Calculated properties

The (111) surface of GdPt3 [Pm-3m] (7.1 Å film) was studied in GGA-PBEsol, where its magnetic moment equals 1.78 μ_B/atom. Within GGA-PBEsol, a 2D form of WSSe [R3m, no. 160] (1L) is found to have a theoretical band gap of 1.80 eV. Measurements on WSSe (R3m) find an optical gap of 1.84 eV (film, 1 layer, photoluminescence band centre). Within GGA-PBE, ordered Sn₀.₂₅Ge₀.₇₅ [Pmn2₁, no. 31] is found to have a volume per atom of 26.8 Å^3/atom. Within r2SCAN+rVV10, a sheet of Pb5SnO6 [Pm] (1 layer) (remark: doubtful) is found to have an ionisation energy of 4.38 eV. Within WC, Si2N2O [Cmc21] is found to have a theoretical widest DOS gap near the Fermi level E_F of 5.099 eV and a theoretical occupied-unoccupied gap of 5.099 eV. ordered In₀.₇₅Ga₀.₂₅Te [I-42m, no. 121] was studied in r²SCAN, where its cell parameter a equals 8.567 Å, its unit-cell parameter c equals 7.013 Å, its mass density equals 5.966 g/cm³, its mean nearest-neighbor separation equals 2.893 Å and its minimum interatomic distance equals 2.662 Å. the (111) SrBi₃ surface [Pm-3m, no. 221] (slab thickness = 5.8 Å) was studied in GGA-PBEsol, where its density of states within about 0.2 eV of the Fermi energy equals 0.630 states/eV per atom. A thin film exposing the (10-10) face of AuZnGa (roughly 12 angstroms thick, using the ordered phase's crystallographic axes, outermost gold atoms replaced by mercury) was studied in vdW-DF2, where its density of states within about 0.2 eV of the Fermi energy equals 0.338 states/eV per atom. Within PET-OMat-S (machine-learned potential), the (010) NbSn₂ surface [Fddd, no. 70] (slab thickness = 9.8 Å) is found to have a surface energy of 1.06 J/m2. ordered Mg₀.₈Cd₀.₂S [I-4m2, no. 119] was studied in GGA-PBEsol, where its hole effective mass (harmonic mean over directions) equals 0.730 m₀, its Voigt–Reuss–Hill shear modulus equals 17.94 GPa, its VRH Young's modulus equals 48.86 GPa, its elastic modulus C11 equals 89.80 GPa and its elastic modulus C12 equals 35.72 GPa. Within optB88-vdW, a 2D form of NbWSe₄ [Cm, no. 8] (1L) is found to have a density of states within about 0.2 eV of the Fermi energy of 0.593 states/eV per atom. Hf₂CSn MAX phase was studied in GGA-PBEsol (remark: doubtful), where its density of states within about 0.4 eV of the Fermi energy equals 0.320 states/eV per atom. Within rVV10, MoTe₄Br [P-1, no. 2] is found to have a volume per atom of 31.2 Å^3/atom. A sheet of Nb2SeS3Br4 [Cm] (1 layer) was studied in r2SCAN+rVV10, where its theoretical lowest direct band-gap energy E_dir equals 1.691 eV. Within GGA-PBEsol, the (110) TiSiGe surface [F222, no. 22] (slab thickness = 4.2 Å) (remark: doubtful) is found to have a WF of 3.93 eV. the (11-20) CuPt-type GaAs₀.₅Sb₀.₅ surface (slab thickness = 4.2 Å) was studied in DFT-LDA, where its EA equals 4.08 eV. wolframite-type magnesium tungstate was studied in GGA-PBEsol (remark: doubtful: it includes the strain energy of another functional's geometry), where its E_f equals -2.56 eV per atom. As measured, it has a formation enthalpy of -1516 kJ/mol (298 K). Co₄AgPd₃ [R-3m, no. 166] was studied in WC, where its density of states within about 0.4 eV of the Fermi energy equals 1.168 states/eV per atom, its spin polarization near the Fermi level equals -74.41 % and its largest local magnetic moment (spin contribution) equals 1.829 μB. Within GGA-PBE, ordered PbTe₀.₅S₀.₅ [R-3m, no. 166] (remark: doubtful: it includes the strain energy of another functional's geometry) is found to have an E_f of -0.45 eV per atom. Copper incorporated on the nickel sublattice (Cu_Ni) in nickel oxide [R-3m, no. 166] (1 of 14 replaced) was studied in PW91, where its theoretical widest DOS gap near the Fermi level E_F equals 0.466 eV and its theoretical occupied-unoccupied gap equals 0.000 eV. In experiments on undoped NiO (R-3m), the band gap is 4.0 eV (powder, O K-edge x-ray emission and absorption). the (100) anti-rutile dititanium nitride surface (slab thickness = 12.4 Å) was studied in GGA-PBE, where its density of states within about 0.2 eV of the Fermi energy equals 0.898 states/eV per atom. C40 tantalum disilicide [P6₂22, no. 180] was studied in vdW-DF-cx, where its density of states within about 0.2 eV of the Fermi energy equals 0.338 states/eV per atom. the (110) face-centered cubic palladium surface (slab thickness = 9.8 Å) was studied in GGA-PBE, where its mean nearest-neighbor separation equals 2.727 Å, its separation of the film's two opposite outermost atomic planes equals 8.195 Å and its minimum interatomic distance equals 2.714 Å. Within r²SCAN, the (100) hafnium oxide surface [P4₂/nmc, no. 137] (slab thickness = 8.9 Å) is found to have an EA of 1.58 eV. Experimentally, HfO2 (phase not stated) has an electron affinity of 2.7 eV.